DFT results

- rutile stannic oxide (space group P4$_2$/mnm), +1.6% biaxial strain parallel to (001): MACE-MPA-0 (machine-learned potential) (remark: without LO-TO splitting) highest zone-center phonon 681 cm-1 [experiment: unstrained SnO2 (P42/mnm): highest zone-centre phonon 781 cm⁻¹ (Raman)]
- Li$_3$InSe$_2$ (space group Cmme): revPBE+D3(BJ) (remark: without LO-TO splitting) highest zone-center phonon 554 cm-1